{"formula": "epsilon-tellurium tetraiodide", "case": "under biaxial strain of +1.2% in the (001) plane", "xc": "r²SCAN+D3(BJ)", "V/N [Å³/atom]": 43}
{"formula": "SbSe2", "sg": "P-3m1", "xc": "rev-vdW-DF2", "V/N [Å³/atom]": 26}
{"formula": "InB3N3P", "sg": "Amm2", "case": "at 2 GPa", "xc": "GFN1-xTB (tight binding)", "V/N [Å³/atom]": 15}
{"formula": "BaCaMn8As4", "sg": "P2/m", "xc": "GGA-PBEsol", "remark": "doubtful: the cells may be in different spin or electronic states, so their differences needn't come from the stated change", "V/N [Å³/atom]": 16}
{"formula": "Ca2CoNi3", "sg": "No. 12", "case": "+1.2% [010] uniaxial strain", "xc": "GGA-PBEsol", "V/N [Å³/atom]": 15}
{"formula": "RuPt", "sg": "No. 51", "xc": "r²SCAN", "V/N [Å³/atom]": 14}
{"formula": "Zr2WGe6", "sg": "C222", "xc": "TM", "remark": "doubtful: the cell isn't fully relaxed", "V/N [Å³/atom]": 17}
{"formula": "hafnium triselenide", "sg": "No. 11", "case": "-0.75% [010] uniaxial strain", "xc": "rev-vdW-DF2", "V/N [Å³/atom]": 23}
{"formula": "rosiaite-type nickel antimonate", "sg": "No. 162", "case": "under an applied pressure of 6 GPa", "xc": "PET-OMat-S (machine-learned potential)", "V/N [Å³/atom]": 11}
{"formula": "S", "sg": "C2/c", "xc": "r²SCAN+D3(BJ)", "V/N [Å³/atom]": 25, "lab value": "S (Fddd): volume = 25.76 Å³/atom (298 K, diffraction)"}
{"formula": "Ba2InO3Br", "sg": "No. 129", "xc": "GGA-PBEsol", "V/N [Å³/atom]": 20}
{"formula": "ordered GeS0.25Se0.25Te0.5", "sg": "No. 160", "case": "R3m site ordering, fraction of unlike pairs = 30%", "xc": "GGA-PBEsol", "V/N [Å³/atom]": 23}
{"formula": "Nb2Ta5", "sg": "No. 139", "xc": "MACE-MPA-0 (machine-learned potential)", "V/N [Å³/atom]": 18}
{"formula": "calcio-olivine (dicalcium silicate)", "xc": "GGA-PBEsol", "V/N [Å³/atom]": 14, "lab value": "volume = 14.02 Å³/atom (diffraction)"}
{"formula": "ordered NbCoSi0.5Ge0.5", "sg": "No. 115", "case": "+2.4% [001] uniaxial strain", "xc": "r²SCAN", "V/N [Å³/atom]": 15}
{"formula": "In3S4", "sg": "No. 227", "case": "under biaxial strain of +1% in the (001) plane", "xc": "SevenNet-0 (machine-learned potential)", "V/N [Å³/atom]": 25, "lab value": "unstrained In3S4 (Fd-3m): volume = 22.02 Å³/atom (diffraction)"}